Computed values

[r²SCAN] paratellurite (TeO2), under uniaxial strain of +2.4% in the [100] direction, other dimensions fixed (remark: without LO-TO splitting): highest phonon wavenumber at q = 0 (without LO–TO splitting) = 779 cm-1; vs experiment: unstrained TeO2 (P43212): highest zone-centre phonon = 786 cm⁻¹ (single crystal, 85 K, Raman scattering)